First-principles data

* hexagonal V2SiAs2S2 in #187: DFT (r2SCAN) volume 17.7 Å³/atom
* tetragonal Cd5S4Se in #87, +1% uniaxial strain along [001]: TM volume 20.6 Å³/atom
* orthorhombic Y2SiGe in #38: DFT-PBEsol bulk modulus 92 GPa
* W2Fe6SiGe3 in I4mm, +2.4% biaxial strain in the (001) plane: DFT-PBEsol density of states within about 0.4 eV of the Fermi level 0.708 states/eV per atom, energy relative to the unstrained cell 16.92 meV/atom, mean in-plane stress, positive in tension 9.188 GPa
* Ti3RuZn2 in P4/mmm, +1% uniaxial strain along [001]: hybrid DFT (HSE06) theoretical band gap 0.00 eV
* LaRu2FeO6 in R3: LDA+U (remark: doubtful) density of states within about 0.2 eV of the Fermi level 0.594 states/eV per atom, spin polarisation near the Fermi level 50.00 %, largest spin moment on one atom 3.983 μB
* tetragonal KRbH2I4 in #97, +1.5% uniaxial strain along [100]: hybrid DFT (HSE06) lattice constant c 27.24 Å, density 3.461 g/cm³, mean distance to the nearest neighbour 2.374 Å, shortest distance from K to its first shell of neighbours 3.740 Å, longest distance from K to its first shell of neighbours 3.842 Å, mean transverse strain -0.498 %
* monoclinic PdTcO4 in #14, +3% biaxial strain in the (001) plane: DFT (r2SCAN) longest distance from O to its first shell of neighbours 2.194 Å, strain normal to the (001) plane -2.467 %
* rhombohedral GST124 in #160, +0.75% shear strain between [1-100] and [0001]: DFT (LDA) energy relative to the unstrained cell 0.101 meV/atom, shear stress 0.149 GPa
* hexagonal Al2Ir3Ta in #194: PET-OMAD-S (machine-learned potential) lowest optical phonon at the zone centre (negative if imaginary) 57.62 cm⁻¹
* trigonal Ge2Bi2S5 in #164, P-3m1 order with 14% unlike pairs: r2SCAN+rVV10 volume 23.6 Å³/atom
* chalcopyrite CdGeAs2 in I-42d, at 0.5 GPa: evGW@r2SCAN theoretical band gap 0.53 eV; vs lab value: CdGeAs2 (I-42d) at ambient pressure: band gap 0.53 eV (0 K)
* tetragonal SnCsTe2 in #140: SevenNet-l3i5 (machine-learned potential) (remark: without LO-TO splitting) highest zone-center phonon frequency 113 cm-1
* orthorhombic GaNb3N in #63, +1.6% biaxial strain in the (001) plane, other dimensions held: DFT-PBEsol density of states within about 0.2 eV of the Fermi level 0.514 states/eV per atom, energy relative to the unstrained cell 10.74 meV/atom, mean in-plane stress, positive in tension 7.244 GPa
* cubic SnCo7 in #225, +2.4% uniaxial strain along [110]: TM net magnetic moment 1.33 μB/atom
* tetragonal Ru4W4Ta in #139: HISS volume 15.1 Å³/atom
* tetragonal PdRu3Ti8 in #123: BLYP (remark: doubtful: it includes the strain energy of another functional's geometry) formation energy -0.49 eV/atom
* tetragonal TaCo2Si2 in #139, -1.2% biaxial strain in the (100) plane: PET-OMat-S (machine-learned potential) volume 12.6 Å³/atom
* hexagonal Ni5Lu in #191: hybrid DFT (HSE06) (remark: doubtful: the run may have ended in a false, metastable or unconverged electronic or spin state) net magnetic moment 0.38 μB/atom
* Y2Ni2O7 in Fd-3m: hybrid DFT (HSE06) bulk modulus 214 GPa
* orthorhombic TaTi3C3 in #63, -0.8% biaxial strain in the (010) plane: mBEEF density of states within about 0.4 eV of the Fermi level 0.339 states/eV per atom
* AuBiTe in C2/c: HISS theoretical band gap 0.68 eV
* orthorhombic Al3P2As in #71: DFT (LDA) density of states within about 0.2 eV of the Fermi level 0.351 states/eV per atom
* rhombohedral CoFe in #166, on the lattice of FePt: DFT-PBEsol mean distance to the nearest neighbour 2.661 Å, mean distance from the Co site to its 12 nearest neighbours 2.674 Å
* orthorhombic Al3Pt5 in #55: DFT (r2SCAN) volume 14.5 Å³/atom
* orthorhombic PtLuCd2 in #63: PET-OMat-S (machine-learned potential) bulk modulus 82 GPa
* tetragonal Sn5MgO6 in #99: r2SCAN+D3(BJ) lattice constant a 3.820 Å, lattice constant c 14.22 Å, density 5.712 g/cm³, mean distance to the nearest neighbour 2.154 Å, shortest distance from Mg to its first shell of neighbours 1.962 Å, longest distance from Mg to its first shell of neighbours 1.962 Å
* monoclinic C4H21NO6 in #11, at 2 GPa: rVV10 (remark: doubtful: two programs disagree under rVV10) hole mass (harmonic mean over directions) 3.675 m_e
* CeNiSi in I41md: hybrid DFT (HSE06) theoretical band gap 0.00 eV
* alpha-Ga4GeO8 in C2/m, +1.5% uniaxial strain along [010]: MACE-MPA-0 (machine-learned potential) volume 11.4 Å³/atom; vs lab value: unstrained Ga4GeO8 (C2/m): volume 10.84 Å³/atom (diffraction)
* trigonal PtCo2TiSi5 in #156: PET-OMat-S (machine-learned potential) (remark: without LO-TO splitting) highest zone-center phonon frequency 359 cm-1
* monoclinic In4NP2Sb in #6: DFT (r2SCAN) theoretical band gap 0.00 eV